First-principles data

Crystal & Space group & Case & Theory & Remark & Result & experiment \\
\hline
calcium manganese iron silicide (CaMnFeSi$_2$) & I-4m2 & (100) slab, 3.8 Å thin film & HISS & - & calculated band gap 0.0 eV & - \\
Hf$_2$Ni$_4$ZnAl intermetallic & P-3m1 & (10-10) slab, 10.5 Å thin film & r²SCAN+rVV10 & doubtful: it includes the strain energy of another functional's geometry & surface energy 2.9 J/m2 & - \\
ordered Cs$_{0.5}$Rb$_{0.5}$HCl$_2$ & I422 & (100) slab, 10.7 Å thin film & SG4 & - & electron affinity 1.4 eV & - \\
ordered In$_{0.6}$Ga$_{0.4}$P$_{0.2}$Sb$_{0.8}$ & Imm2 & - & HSE06 & doubtful & calculated smallest direct gap 0.244 eV & - \\
orthorhombic gadolinium aluminate & - & Si$_{Al}$, 1/8 substitution & PBEsol & - & substitution energy 2.2 eV & - \\
perovskite YGaO$_3$ & - & - & PBEsol & - & formation energy -2.9 eV/atom & - \\
ZrAg$_4$ intermetallic & - & (110)-oriented film, approx. thickness: 14 Å, orientation: {210} (parent cubic basis), substitution: Au for outermost Ag & PBEsol & - & mean distance to the nearest neighbour 2.828 Å; height between the outermost atoms 12.69 Å; distance from a replaced site to the nearest atom of the rest of the film 2.741 Å & - \\
chromium gallium nitride (Cr$_2$GaN) & R3m & (11-20) slab, 8.5 Å thin film & GAM & doubtful: the cells may be in different spin or electronic states, so their differences needn't come from the stated change & net magnetic moment 0.4 μB/atom & - \\
aluminum indium antimonide (Al$_2$InSb$_3$) & Cmc2$_1$ & - & PBEsol & - & shear modulus (Hill average) 25.54 GPa; Young's modulus (Hill average) 65.49 GPa; energy of mixing from InSb and AlSb in the P63mc structure -0.697 meV/atom; Poisson's ratio (Hill average) 0.282; Vickers hardness (empirical estimate) 3.857 GPa; longitudinal speed of sound in a polycrystal 4.194 km/s & - \\
BaSr$_3$Pd intermetallic & Cmc2$_1$ & (110) slab, 22.2 Å thin film & vdW-DF3-opt2 & doubtful: it includes the strain energy of another functional's geometry & surface energy 0.6 J/m2 & - \\
ordered W$_{0.25}$Mo$_{0.75}$S$_{1.5}$Te$_{0.5}$ & Pm & Nb$_{Mo}$ (site 1 of 3), 1/6 substitution & HSE06 & - & calculated widest gap near the Fermi level 0.666 eV; calculated gap between filled and empty levels 0.000 eV & - \\
KMnCl$_3$ (potassium manganese chloride) & P2$_1$/m & (001) slab, 8.0 Å thin film & PBEsol & not the ground state & electron affinity 3.6 eV & - \\
Cs$_3$K$_3$Te$_2$SSe$_3$ & R3 & - & SCAN & - & hole mass (harmonic mean over directions) 2.569 m_e & - \\
Bi$_2$SSe$_2$ & Cm & - & rVV10 & - & bulk modulus 38 GPa & - \\
Mg$_{14}$InBi intermetallic & P-6m2 & Va$_{Mg}^{0}$ (next to 1 Bi, 1 In and 10 Mg), 48-atom supercell, elemental reference states & vdW-DF-cx & doubtful: it includes the strain energy of another functional's geometry & formation energy 0.6 eV & - \\
Hf$_3$Ta$_2$Ga$_3$ intermetallic & P6$_3$/mcm & Si$_{Ga}$, 1/12 substitution & PET-OMAD-S (machine-learned potential) & - & substitution energy -1.0 eV & - \\
SrCuO2 & Cmcm & - & r2SCAN & - & density of states within about 0.4 eV of the Fermi level 0.174 states/eV per atom & - \\
KCuTe & P63/mmc & - & HSE06 & - & lattice constant a 4.481 Å; lattice constant c 10.11 Å; density 4.348 g/cm³; mean distance to the nearest neighbour 2.930 Å; shortest distance between two atoms 2.587 Å & a = 4.46, c = 9.95 Å (diffraction) \\
RhPd$_2$In$_4$ intermetallic & I4/mmm & Rh$_{Pd}^{0}$, 28-atom simulation cell & SOGGA & - & density of states within about 0.4 eV of the Fermi level 0.491 states/eV per atom & - \\
CsCl-type RhIn & Pm-3m & Bi$_{Rh}$, 1/16 substitution & PET-OMat-S (machine-learned potential) & - & substitution energy 3.4 eV & - \\
barium rhodium boride (Ba$_3$Rh$_7$B$_2$) & C2/m & Va$_{B}^{0}$, 36-atom supercell, elemental reference states & r2SCAN & - & formation energy 2.6 eV & - \\
Ru2CoNi2Al5 & P4/mmm & - & PBEsol & without LO-TO splitting & highest zone-center phonon frequency 402 cm-1 & - \\
Ta4Mo & I4/m & - & PBEsol & without LO-TO splitting & highest zone-center phonon frequency 205 cm-1 & - \\
potassium calcium arsenide (KCaAs) & P4/nmm & (100) slab, 12.7 Å thin film & HSE03 & - & electron affinity 2.4 eV & - \\